With DFT-PBEsol, we obtain for the (110) facet of Hg$_2$SeTe (#122) (6.7 Å film) a computed VBM–CBM gap of 0.73 eV. With DFT-HSE06, we obtain for AlNiP (#216) a computed VBM–CBM gap of 0.00 eV. With optB88-vdW, we obtain for the $\mathrm{Ag_{Mg}}$ defect in MgO (1 in 16) a computed largest energy gap near the Fermi level of 3.113 eV and a computed energy gap between occupied and unoccupied states of 0.000 eV. Experimentally, undoped MgO (Fm-3m) has a band gap of 7.77 eV (reflectance). With DFT-PBEsol, we obtain for NbSi$_2$Zr$_2$ (#127) an elastic tensor component C$_{33}$ of 241.1 GPa, an elastic tensor component C$_{44}$ of 129.4 GPa, a highest Γ-point phonon frequency of the simulation cell of 441.3 cm⁻¹, a ν (Hill average) of 0.222, a v$_L$ (polycrystal) of 6.995 km s⁻¹ and a transverse wave speed c$_T$ in a polycrystalline solid of 4.184 km s⁻¹. With DFT-r2SCAN, we obtain for K$_2$LaO$_4$Y (#10) a unit-cell parameter a of 6.224 Å, a unit-cell parameter b of 3.583 Å and a unit-cell edge length c of 6.545 Å. With DFT-HSE06, we obtain for the neutral $\mathrm{Te_{i}}$ defect in Ca$_6$LaTe$_8$ (#139) (30-atom cell, from the pure elements) (remark: doubtful: it includes the strain energy of another functional's geometry) a defect formation energy of 0.33 eV. With MACE-MPA-0 (machine-learned potential), we obtain for Ag2HgGeO2Te2 (C2) an elastic Debye temperature θ$_D$ of 156.4 K. Calculations on Sc$_3$Zr (#12) with optB88-vdW yield a DOS within ~0.4 eV of E$_F$ of 1.594 states/eV per atom. Calculations on the $\mathrm{Au_{Sn}}$ defect in Al$_4$O$_7$Sn (#31) (1 in 4) with PET-OMat-S (machine-learned potential) yield a substitutional energy of 3.64 eV. With DFT-PBEsol, we obtain for N substituting for O (site 2 of 3) in ZnTa2O6 (Imm2) (1 in 24) a total spin magnetic moment of the cell of 1 μ_B and a maximum spin magnetic moment on a single atom of 0.582 μ_B. With r2SCAN+rVV10, we obtain for Pt$_2$S$_3$SeTe$_4$Ti$_2$ (#1) a cell volume per atom of 23.2 Å³ per atom. With DFT-r2SCAN, we obtain for NaO$_7$P$_2$Sc (#5) a ΔE$_f$ of -2.89 eV/atom. Calculations on I substituting for Se in Pd5HgSe (P4/mmm) (1 in 4) with optPBE-vdW (remark: doubtful: it includes the strain energy of another functional's geometry) yield a substitutional energy of 0.99 eV. With rMS-RPBEl, we obtain for the (110) surface of Ti3Fe2Ga (P4/mmm) (6.2 Å film) a vacuum work function of 4.27 eV. Calculations on the (100) facet of AsCuTe$_3$ (#36) (8.5 Å film) with DFT-HSE06 yield a computed VBM–CBM gap of 0.80 eV. Calculations on the (110) facet of GeMn$_2$Ta (#225) (10.4 Å film) with DFT-HSE06 yield a computed VBM–CBM gap of 0.00 eV. Calculations on a nanosheet of CrGa$_2$S$_4$ (#164) (1 layer) with OFR2 (remark: doubtful) yield a vacuum work function of 3.63 eV. Calculations on GaP (P42/mnm) with DFT-HSE06 yield a cell volume per atom of 21.5 Å³ per atom. Experiment gives GaP (F-43m) a volume of 20.24 Å³/atom (diffraction). With DFT-HSE06, we obtain for the (10-10) surface of TiRhP (P-62m) (10.8 Å film) a vacuum work function of 3.65 eV. Calculations on the (100) facet of Sb$_2$TiZr (#4) (11.0 Å film) with DFT-HSE06 yield a computed VBM–CBM gap of 0.00 eV. Calculations on the (010) facet of Nb$_2$Te$_3$ (#11) (7.2 Å film) with DFT-PBEsol yield a vacuum work function of 4.81 eV. Calculations on the (100) facet of CdMgS$_2$ (#33) (3.5 Å film) with DFT-HSE06 yield a computed VBM–CBM gap of 3.86 eV. With HSEsol, we obtain for the (100) facet of As$_5$GaIn$_4$ (#82) (9.5 Å film) a computed direct band gap of 1.372 eV. In the lab, In0.8Ga0.2As (alloy, zinc blende, F-43m) shows a band gap of 0.56 eV (film, 77 K, photoluminescence). With DFT-HSE06, we obtain for AlCaPt$_2$Sc (#119) a computed VBM–CBM gap of 0.00 eV. With r2SCAN+D3(BJ)-ATM, we obtain for BaPt4In6 (I-42m) (remark: doubtful: it includes the strain energy of another functional's geometry) a ΔE$_f$ of -0.68 eV/atom. Calculations on Na substituting for Zn in wurtzite ZnO (P63mc) (1 in 18) with DFT-PBEsol yield a substitutional energy of 1.42 eV. Calculations on Ag$_5$Ir$_8$Rh (#38) with PET-OMat-S (machine-learned potential) yield a B$_0$ of 184 GPa. With DFT-PBEsol, we obtain for the (001) facet of Co$_3$Ru$_2$ (#71) (12.6 Å film) a vacuum work function of 4.62 eV. Calculations on As$_2$CoFePd$_2$ (#115) with BLYP yield a DOS within ~0.4 eV of E$_F$ of 0.775 states/eV per atom, a spin polarization around the Fermi energy of -47.25 % and a maximum spin magnetic moment on a single atom of 1.336 μ_B. With DFT-r2SCAN, we obtain for the (100) facet of F$_4$Pd (#43) (6.9 Å film) a CBM depth below vacuum of 8.96 eV. With DFT (LDA), we obtain for Ge$_3$RuV$_{12}$ (#47) a DOS within ~0.4 eV of E$_F$ of 1.032 states/eV per atom. With r2SCAN+D3(BJ), we obtain for the neutral $\mathrm{Va_{Pt}}$ defect (site 1 of 5) in Pt$_5$Se$_8$Te$_2$ (#156) (45-atom cell) a DOS within ~0.4 eV of E$_F$ of 0.299 states/eV per atom.